Compound	Space group	Functional	Calculated band gap [eV]	experiment
AgMgGaTe<sub>3</sub>	Cm	DD-r²SCANH with spin-orbit coupling	1.17	-
Tl3TaSe4	I-43m	DFT-HSE06	2.78	-
ZnBeSe<sub>2</sub>	P-4m2	DFT-HSE06	3.50	-
clinopyroxene CaZnGe2O6	C2/c	DFT-HSE06	4.55	-
BiScO<sub>4</sub>	P2/c	DFT-HSE06	2.58	-
FeGeSi30	P1	DFT-HSE06	1.22	-
BaCa2Y6O12	P-6	PBE0	5.31	-
BaSrO2	R-3m	DFT-HSE06	3.98	-
MgHgSe<sub>2</sub>	P-4m2	DFT-HSE06	1.51	-
Y<sub>4</sub>Co<sub>3</sub>Cu	Pmm2	DFT-r2SCAN	0.00	-
MgCd	Pm-3m	r²SCAN+rVV10	0.00	-
Cu<sub>6</sub>Ag	Immm	DFT-r2SCAN	0.00	-
Zn(IO<sub>3</sub>)<sub>2</sub>·H<sub>2</sub>O	P2<sub>1</sub>/c	r²SCAN0	6.30	-
α-LiIO<sub>3</sub>	-	DFT-HSE06	5.25	band gap = 4.43 eV (experimental indirect gap at room temperature)
Zn<sub>2</sub>SnSiN<sub>4</sub>	Pmn2<sub>1</sub>	DFT-HSE06	2.54	-
ScSb<sub>3</sub>Te<sub>6</sub>	R-3m	DFT-HSE06	0.98	-